DFT results

Task: estimate the r²SCAN result for LaYSb in P4/nmm.
Answer: calculated bandgap 0.00 eV

Q: What does HSE06 give for a (110)-oriented KTlCl2 surface in Fm-3m (8.0 Å film)?
A: The calculated bandgap is 4.35 eV.

Q: What does GW (G0W0@r2SCAN) give for ZrSnSiGeO8 in I-4m2?
A: The calculated bandgap is 5.29 eV.

Task: estimate the HSE06 result for a (100)-oriented YTaIr2Sb2 surface in Pmn21 (11.2 Å film).
Answer: calculated bandgap 0.38 eV

Task: estimate the rev-vdW-DF2 result for a (010)-oriented Mg2PdAu6 surface in C2/m (7.9 Å film).
Answer: calculated bandgap 0.00 eV

Q: What does HSE06 give for a (001)-oriented Ti4Nb3 surface in I4/mmm (11.1 Å film)?
A: The calculated bandgap is 0.00 eV.

Q: What does r²SCAN give for ordered CuAl0.5Ga0.5Te2 in C2?
A: The calculated bandgap is 0.96 eV.
When CuAl0.5Ga0.5Te2 (alloy, I-42d) is measured, the band gap is 1.65 eV (film, optical absorption).

Q: What does HSE06 give for a (100)-oriented PtSbAs surface in P21/c (12.5 Å film)?
A: The calculated bandgap is 0.00 eV.

Q: What does r2SCAN+SOC give for Zr3N2 in R3m?
A: The calculated bandgap is 0.00 eV.

Q: What does HISS+SOC give for a (100)-oriented Na2TlPO4 surface in I-42m (8.4 Å film)?
A: The calculated bandgap is 3.54 eV.

Task: estimate the HSE06 result for the (100) surface of Ca2PdH4 in I4/mmm (8.8 Å film).
Answer: calculated bandgap 0.00 eV

Task: estimate the HSE06 result for a (100)-oriented In2GeTe6 surface in C2/c (12.4 Å film).
Answer: calculated bandgap 0.57 eV

Task: estimate the HSE12s result for Ti2Co3NiAl10 in Amm2.
Answer: calculated bandgap 0.00 eV

Task: estimate the r²SCAN result for Ag5Cu2 in C2/m.
Answer: calculated bandgap 0.00 eV

Q: What does HSE06 give for Pb2Mg2As2O8ClF in C2?
A: The calculated bandgap is 4.48 eV.

Q: What does HSE06 give for Ti5MnIr6 in P2/m (remark: not the ground state)?
A: The calculated bandgap is 0.00 eV.

Q: What does r2SCAN+SOC give for a (001)-oriented ScPtGe surface in Pnma (3.7 Å film)?
A: The calculated bandgap is 0.00 eV.

Q: What does r2SCAN+SOC give for Ti2Pt2In in P4/mbm?
A: The calculated bandgap is 0.00 eV.

Q: What does r²SCAN give for an ultrathin sheet of ScInTe3 in Cmc21 (2 layers)?
A: The calculated bandgap is 0.83 eV.

Q: What does PBE0 give for ordered Ga0.2Sc0.4Al0.4N in C2/m?
A: The calculated bandgap is 3.15 eV.

Q: What does HSEsol give for a (001) film of SrIrIn2 (about 8 Å thick, with Al for the outermost In)?
A: The calculated bandgap is 0.00 eV.

Task: estimate the HSE06 result for a (101)-oriented Ba3Ni2O6 surface in I4/mmm (3.8 Å film) (remark: doubtful).
Answer: calculated bandgap 0.82 eV

Q: What does HISS give for a thin film exposing the (001) face of CaO2 (about 14 Å thick, with Mg for the outermost Ca)?
A: The calculated bandgap is 4.74 eV.

Q: What does r²SCAN give for a (100)-oriented CsNaTe surface in P4/nmm (10.5 Å film)?
A: The calculated bandgap is 2.33 eV.

Q: What does r2SCAN+SOC give for a (110)-oriented Pt4Pd4Bi surface in I4/mmm (12.0 Å film)?
A: The calculated bandgap is 0.00 eV.

Task: estimate the HISS result for a (010)-oriented MnFe3Co surface in Cmmm (9.9 Å film).
Answer: calculated bandgap 0.00 eV

Task: estimate the HSE06 result for a (110) film of PdSn (about 10 Å thick).
Answer: calculated bandgap 0.00 eV

Task: estimate the HSE06 result for a thin film exposing the (100) face of TaV5C4 (about 12 Å thick (on the ordered crystal's own axes), with Nb for the outermost V).
Answer: calculated bandgap 0.00 eV

Task: estimate the HSE06 result for a thin film exposing the (001) face of YZn3 (about 10 Å thick, with Li for the outermost Zn).
Answer: calculated bandgap 0.00 eV

Q: What does r²SCAN give for a (10-11)-oriented La2Pd6Zn surface in P-3m1 (7.6 Å film)?
A: The calculated bandgap is 0.00 eV.

Task: estimate the r2SCAN+SOC result for a (001)-oriented Sc3Se2S surface in Immm (17.1 Å film).
Answer: calculated bandgap 0.00 eV

Q: What does HSE06 give for Sc5Ir4Ga in P4/mmm?
A: The calculated bandgap is 0.00 eV.